[r2SCAN+D4] BiCuLi2 [F-43m, #216]: atomic volume = 17 A^3/atom
[HSE06 hybrid DFT] PtZnO3 [R3c, #161]: atomic volume = 10 A^3/atom
[HISS] Ag3Pt [Pm-3m, #221], -1% uniaxial strain along [001]: atomic volume = 17 A^3/atom
[rVV10] I (elemental iodine) [P2/c, #13], -1% biaxial strain in the (001) plane: atomic volume = 42 A^3/atom; vs measured: unstrained I (Cmce): volume = 41.15 Å³/atom (100 K, diffraction)